First-principles data

Within PBEsol, Al6BP7 (space group R3m) is found to have a calculated smallest direct gap of 1.014 eV. Cd2Hg4Se3S3 (space group P1) was studied in M08-HX, where its calculated smallest direct gap equals 2.966 eV. Within r2SCAN, ZnMgSrF₆ (space group P312, #149) (+0.5% isotropic strain within the (0001) plane) is found to have a calculated smallest direct gap of 6.146 eV. Al₅N₃PAs (space group Imm2, #44) was studied in MVS, where its calculated smallest direct gap equals 0.918 eV. Within HSE06, IrLiGe₂O₆ (space group R3, #146) is found to have a calculated smallest direct gap of 2.120 eV, a shear modulus (Hill average) of 91.06 GPa, a Young's modulus (Hill average) of 236.2 GPa, an elastic constant C11 of 353.3 GPa, an elastic constant C12 of 135.8 GPa and an elastic constant C13 of 119.3 GPa. Zn₅Hg₂S₇ (space group I-4m2, #119) was studied in HSE12s+SOC, where its calculated smallest direct gap equals 1.844 eV and its hole mass (harmonic mean over directions) equals 0.540 m_e. Within B1WC, InGeP (space group P3m1, #156) (+1.5% biaxial strain in (0001), no Poisson relaxation) is found to have a calculated smallest direct gap of 0.606 eV. MgTe (space group F-43m) (+0.5% biaxial strain in the (110) plane) was studied in GW (G0W0@PBE), where its calculated smallest direct gap equals 3.645 eV. In experiments on unstrained MgTe (F-43m), the band gap is 3.6 eV. scandium oxyiodide (space group C2/m, #12) was studied in HSE06+D3(BJ), where its calculated smallest direct gap equals 3.322 eV and its hole mass (harmonic mean over directions) equals 0.677 m_e. Within sX-LDA, ilmenite cadmium titanate (space group R-3, #148) is found to have a calculated smallest direct gap of 4.742 eV. When CdTiO3 (R-3) is measured, the band gap is 4.03 eV (film, 174.85 nm, UV-Vis transmission). Within HSE06, BaGeSi (space group P2₁3, #198) is found to have a calculated smallest direct gap of 0.458 eV. CrW₃O₁₂ (space group Cm, #8) was studied in r2SCAN (remark: doubtful: the cell's symmetry or starting geometry may have kept it from a lower structure), where its calculated smallest direct gap equals 1.437 eV. Pb2Hg3S4Se (space group Imm2) was studied in PBEsol, where its calculated smallest direct gap equals 0.627 eV. Ir₂TiWO₈ (space group Cmm2, #35) was studied in PBEsol, where its calculated smallest direct gap equals 0.726 eV. Within HSE06, TiMg₂SiN₄ (space group Pmn2₁, #31) (+1.5% biaxial strain in (001), no Poisson relaxation) is found to have a calculated smallest direct gap of 4.296 eV, an energy relative to the unstrained cell of 6.195 meV/atom and a mean in-plane stress, positive in tension of 5.967 GPa. Within GW (G0W0@HSE06), HgSb₂SeSCl₂ (space group Cm, #8) (+1% isotropic strain within the (100) plane) is found to have a calculated smallest direct gap of 2.510 eV. C₅H₅Cl₃Hf (space group P2₁/m, #11) (pressure: 1.5 GPa) was studied in mTASK, where its calculated smallest direct gap equals 5.100 eV. Within HSE06, In₂TlCsICl₃ (space group Pm, #6) is found to have a calculated smallest direct gap of 2.986 eV. Within HSE06, scandium oxide (space group P6₃/mmc, #194) (keeping the Ga₂O₃ lattice) is found to have a calculated smallest direct gap of 5.205 eV, a shear modulus (Hill average) of 71.85 GPa, a Young's modulus (Hill average) of 201.8 GPa, an elastic constant C11 of 527.4 GPa, an elastic constant C12 of 441.4 GPa and an elastic constant C13 of 208.9 GPa. In experiments on unstrained Sc2O3 (Ia-3), the band gap is 5.7 eV. In experiments on unstrained Sc2O3 (cubic, Ia-3), the shear modulus is 90 GPa (293 K) and the Young's modulus is 200 GPa. wurtzite cadmium telluride ([0001]–[11-20] shear strain: +3%) was studied in GLLB-SC, where its calculated smallest direct gap equals 1.329 eV. Experiment gives CdTe (P63mc) a band gap of 1.47 eV (film, UV-Vis absorption). Within rev-vdW-DF2, HfSn₃S₃Se₅ (space group P3m1, #156) (+1% isotropic strain within the (0001) plane) is found to have a calculated smallest direct gap of 0.953 eV. Within r2SCAN, ordered Cd₀.₇₅Hg₀.₂₅S₀.₅Te₀.₅ (space group R3m, #160) (remark: doubtful: the gap is so narrow that the bands may be crossed or inverted) is found to have a calculated smallest direct gap of 0.081 eV. Within HSE12s, ReLaRb₂N₄ (space group I-4, #82) (pressure: 1 GPa) is found to have a calculated smallest direct gap of 2.932 eV. Ti₃Ca₄O₁₀ (space group I4/mmm, #139) (keeping the Ca₄Zr₃O₁₀ lattice) was studied in PBEsol, where its calculated smallest direct gap equals 2.021 eV. Ba2Ca2SbBiSe (space group I4mm) was studied in MS1, where its calculated smallest direct gap equals 0.776 eV. AuSrO₂ (space group C2/m, #12) (-1.5% uniaxial deformation along [010]) was studied in r²SCAN0, where its calculated smallest direct gap equals 3.987 eV. ZnNa₄P₂ (space group R-3m, #166) was studied in HSE06, where its calculated smallest direct gap equals 1.761 eV. Within HSE06, yttrium borate (space group R-3c, #167) is found to have a calculated smallest direct gap of 7.080 eV and a median energy of the optical transitions of 12.54 eV. Within GW (G0W0@PBEsol), Ba₃P₂O₂Se₆ (space group P-3m1, #164) (keeping the Ba₃P₂O₂S₆ lattice) is found to have a calculated smallest direct gap of 1.946 eV. Within HSE06, PbB₂ZrO₆ (space group R-3, #148) (pressure: 12 GPa) is found to have a calculated smallest direct gap of 5.318 eV. Within HSE06+D3, C₁₄H₂₄Si₂ (space group C2/m, #12) is found to have a calculated smallest direct gap of 5.778 eV and a hole mass (harmonic mean over directions) of 2.959 m_e. AgBa₂SbO₆ (space group I4/m, #87) was studied in SCAN0, where its calculated smallest direct gap equals 3.152 eV.